Simulation summary

When NbRuIrCo (Pmmm) (biaxially strained by -0.8% in the (001) plane) is calculated with HSE06 (remark: without LO-TO splitting), the highest phonon wavenumber at q = 0 (without LO–TO splitting) is 232 1/cm.

We ran LDA on Li₃AuCl₄ (R3m) and found that its volume per atom is 20.0 A^3/atom.

When TiRuIrPt (Pmmm) is calculated with HSE06, the average DOS within approximately ±0.2 eV of the Fermi level is 0.516 states/eV per atom and the ⟨vF⟩ is 5.671 10⁵ m/s.

When Ca₂MoO₅ (C2) is calculated with SCAN (remark: doubtful), the mh* (harmonic average over directions) is 2.394 m_e.

When K2PtF4 (P4/mmm) is calculated with GGA-PBEsol, the volume per atom is 18.1 A^3/atom.

We ran evGW@r²SCAN on Li3PSe3S (Cm) and found that its computed band-gap energy is 4.30 eV.

We ran GGA-PBEsol on KMgBiBr₆ (P312) and found that its volume per atom is 34.8 A^3/atom.

When NiFe₂ZnN (P4/mmm) is calculated with r²SCAN, the lowest ω_opt(Γ) (< 0 if imaginary) is 112.5 1/cm.

We ran r²SCAN on NaSc2NbO6 (R3) and found that its direction-averaged optical dielectric constant is 4.200, its directionally averaged long-wavelength refractive index is 2.049 and its Δn (ne − no) is -0.063.

When carbon dioxide (R3̄m) is calculated with r²SCAN+D3(BJ) (remark: without LO-TO splitting), the highest phonon wavenumber at q = 0 (without LO–TO splitting) is 2345 1/cm. In the lab, CO2 (alpha-CO2 (cubic), Pa-3) shows a highest zone-centre phonon of 2344 cm⁻¹ (film, 65 K, infrared transmission spectroscopy).

When LaNiSn (P6₃/mmc) is calculated with LDA, the heat of formation is -0.58 eV/atom.

We ran r²SCAN on BeCuGaS₃ (Cm) (using the BeCuGaSe₃ cell parameters) (remark: without LO-TO splitting) and found that its highest phonon wavenumber at q = 0 (without LO–TO splitting) is 457 1/cm.

When Ti2NbV2Fe (C2/m) is calculated with GGA-PBEsol, the computed band-gap energy is 0.00 eV.

When YCu₃Ga₂ (Cmmm) (using the YCu₃Al₂ cell parameters) is calculated with GGA-PBEsol, the average DOS within approximately ±0.2 eV of the Fermi level is 0.359 states/eV per atom, the unscreened plasma energy averaged over polarisation directions is 5.730 eV and the orientationally averaged ρλ figure of merit is 11.32 10⁻¹⁶ Ω m².

We ran mBEEF on SnSi3 (P-6m2) and found that its volume per atom is 23.3 A^3/atom.

When Mg₃Hg₃Se₅Te (P3m1) (using the Cd₃Hg₃Se₅Te cell parameters) is calculated with PET-OMAD-S (machine-learned potential), the lowest ω_opt(Γ) (< 0 if imaginary) is 15.53 1/cm.